DFT results

Crystal, Space group, Theory, Remark, Volume [Å3/atom], measured
N6 Nb4 Ta1 V1, Amm2, r2SCAN, -, 10.3, -
Mo3S4Se2, Cm, MACE-MPA-0+D3(BJ) (machine-learned potential), -, 18.5, -
Sc2AlGa3N6, C2/m, LDA, -, 9.6, -
CuPt-ordered Ga0.5Al0.5As, -, PBE, -, 23.7, -
zinc-blende SnC, -, PBE, -, 16.4, -
AlIn2P2As, Cm, PBE+D3, -, 25.0, -
Al1 Mo1 W1, I4mm, PBEsol, -, 15.3, -
MgZnHf4N6I2, I4/mmm, PBEsol, -, 14.7, -
β-Co, -, PBE, -, 10.9, volume = 11.17 Å³/atom (diffraction)
cubic double perovskite Ba2ZnWO6, -, LDA, -, 12.9, volume = 13.37 Å³/atom (diffraction)
Co1 Fe14 N4 Ni1, I4/mmm, PET-OMat-S (machine-learned potential), -, 10.9, -
In1 N3 Sc2, P-3m1, r2SCAN, -, 11.8, -
YAlO3, R-3c, PBE, -, 10.3, YAlO3 (P63/mmc): volume = 12.34 Å³/atom (diffraction)
Cl6 Rb2 Te1, Fm-3m, MACE-MPA-0 (machine-learned potential), -, 33.2, volume = 29.77 Å³/atom (diffraction)
Cs3OCl, Pnma, MACE-MPA-0 (machine-learned potential), -, 36.8, volume = 34.30 Å³/atom (diffraction)
ZrCo6Si2Ge4, P-6m2, LDA, -, 12.1, -
SnGe2O6, C2, SevenNet-l3i5+D3(BJ) (machine-learned potential), -, 14.7, -
Hf1 N2 W1, P-6m2, PBEsol, -, 10.8, -
Ba1 O6 Sr1 Ti2, Fm-3m, r2SCAN, -, 12.4, -
Cd1 S4 Se1 Te1 Zn5, Cm, MACE-MPA-0+D3(BJ) (machine-learned potential), -, 22.1, -
ordered Ga0.5Al0.5P, P3m1, MACE-MPA-0 (machine-learned potential), -, 20.9, -
Al5 Au1 Cu4, Cm, EAM (force field), doubtful: it relaxed to a cell whose proportions differ from the given one's by over 8%, 15.9, -
Lu1 O6 Sc1 Y2, R3, SevenNet-l3i5 (machine-learned potential), -, 14.9, -
As1 Ga5 P2 Sb2, Pm, PBEsol, -, 23.8, -